When C10H6Cl2AuI4N2 [P-1] (-2% biaxial strain in the (001) plane) is calculated with HSE06+D3(BJ), the density of states within about 0.4 eV of the Fermi level is 0.112 states/eV per atom, the energy relative to the unstrained cell is 0.686 meV/atom and the mean in-plane stress, positive in tension is -0.318 GPa. We ran PBEsol on LaNd2OSn [P4/mmm] (ε_biax = +1% in the (001) plane) and found that its mean in-plane stress, positive in tension is 1.488 GPa. When CrB-type SiZr ([001] axis strained uniaxially by -2%) is calculated with r²SCAN, the lattice constant a is 3.811 Å, the lattice constant b is 9.965 Å, the lattice constant c is 3.681 Å, the density is 5.669 g/cm³, the mean distance to the nearest neighbour is 2.574 Å and the shortest distance from Si to its first shell of neighbours is 2.417 Å. As measured, SiZr (Cmcm) has a = 3.764, b = 9.917, c = 3.748 Å (diffraction, on the paper's own axes). As measured, unstrained SiZr (phase not stated) has a density of 5.65 g/cm³ (X-ray density). We ran PBEsol on Ag3Se4Te [Imma] and found that its volume is 21 Å³ per atom. We ran PBEsol on Mn2AlGa [P4/mmm] and found that its orbital moment of the most magnetic element is 0.025 μB. When Al3Ga3InP7 [R3m] is calculated with PBEsol, the shear modulus (Hill average) is 45.74 GPa, the Young's modulus (Hill average) is 115.8 GPa, the elastic constant C11 is 150.8 GPa, the elastic constant C12 is 51.26 GPa and the elastic constant C13 is 43.15 GPa. We ran r²SCAN on Fe7Pt [Pmmm] and found that its volume is 12 Å³ per atom. When GeBi2Se2Te2 [R-3m] is calculated with rSCAN, the volume is 29 Å³ per atom. We ran RPA@r2SCAN on Ni4ScZn [F-43m] (remark: doubtful: it includes the strain energy of another functional's geometry) and found that its energy of formation is -0.4 eV per atom. When Ag2Co3Cu [C2/m] is calculated with EAM (force field), the volume is 14 Å³ per atom. We ran optB88-vdW on Ga4GeSb2Te [Fmm2] (Fmm2 order) (remark: doubtful: it includes the strain energy of another functional's geometry) and found that its energy of formation is -0.1 eV per atom. When B5BiP2Sb2 [R3m] is calculated with HSE06 (remark: doubtful: it includes the strain energy of another functional's geometry), the energy of formation is 0.3 eV per atom.